Calculated properties

[PBE+D3(BJ)] ReWS2Se2 (space group P-6m2), +2% uniaxial strain along [1-100]: unit-cell parameter a = 3.200 angstrom, c = 12.53 angstrom, D_calc = 8.948 g/cm^3, avg. NN distance rNN = 2.470 angstrom, distance from tungsten to the closest atom in its first coordination shell = 2.412 angstrom, distance from tungsten to the furthest atom in its first coordination sphere = 2.425 angstrom
[DFT (PBEsol)] ZrTiO4 (space group Cm), +2% biaxial strain in the (001) plane: theoretical energy band gap = 2.3 eV [experimental value: unstrained ZrTiO4 (alloy, Pbcn): band gap = 3.65 eV (diffuse reflectance at room temperature)]
[PET-OMAD-S (machine-learned potential)] Sn2GeSi2 (space group Imm2), +2.4% uniaxial strain along [100], other dimensions held: strain energy per atom = 4.222 meV atom⁻¹, uniaxial stress (+ tensile, − compressive) = 2.143 GPa
[HSE06 hybrid DFT] Ba2TiSnO6 (space group Pmm2), +1.5% uniaxial strain along [001]: theoretical direct band gap = 3.680 eV
[AM05] SnSi5C4Ge2 (space group Pmm2) (remark: doubtful: it includes the strain energy of another functional's geometry): ΔEf = 0.3 eV/atom
[DFT (PBE)] Fe13Rh6Pd7 (space group R-3): unit-cell parameter a = 15.40 angstrom, c = 5.208 angstrom
[DFT (PBEsol)] B2NP (space group P3m1): ΔEf = -0.3 eV/atom
[DFT (PBEsol)] Cs2Pt3S2Se2 (space group Fmm2), +1% biaxial strain in the (001) plane: distance from platinum to the furthest atom in its first coordination sphere = 2.467 angstrom, out-of-plane strain normal to (001) = -1.126 %
[MACE-MPA-0 (machine-learned potential)] WZ AlAs: single-crystal elastic constant C44 = 29.12 GPa, Poisson's ratio (Voigt–Reuss–Hill average) = 0.323, estimated Vickers hardness (empirical correlation) = 5.206 GPa, polycrystalline longitudinal sound velocity = 6.046 km s⁻¹, polycrystalline transverse sound velocity = 3.095 km s⁻¹, elastic Debye temperature θD = 360.3 K [experimental value: AlAs (F-43m): longitudinal speed of sound = 5.7 km/s (approximate, derived from GaAs/AlAs superlattice line frequencies with elastic model, along growth axis, Raman folded acoustic phonons), Debye temperature = 416 K (single crystal); AlAs (sphalerite, F-43m): microindentation hardness = 5 GPa (50 g load); AlAs (zincblende, F-43m): Poisson's ratio = 0.26]
[PBE+D4] InAlSb2 (space group P-4m2), +2.4% uniaxial strain along [001], other dimensions held: effective mass of electrons = 0.03 mₑ
[MACE-MPA-0 (machine-learned potential)] MoPt2Ni2Si4 (space group P3m1): lowest zone-center optical phonon frequency (negative if imaginary) = 40.88 1/cm
[SevenNet-l3i5 (machine-learned potential)] Mg2CuO3 (space group Immm) (remark: without LO-TO splitting): highest Γ-point phonon frequency = 467 1/cm
[DFT (PBEsol)] FeGa2S4, two-dimensional structure (remark: not the ground state): total magnetic moment per atom = 0.5 μ_B/atom
[DFT-LDA] InTe (space group P63/mmc), -0.8% uniaxial strain along [11-20]: lowest zone-center optical phonon frequency (negative if imaginary) = 18.64 1/cm
[r2SCAN meta-GGA] GeGa4Te7 (space group P-3m1) (remark: doubtful: it includes the strain energy of another functional's geometry): ΔEf = -0.2 eV/atom
[PET-OMAD-S (machine-learned potential)] Ga7PAs5Sb (space group R3m): volume per atom = 23 Å³/atom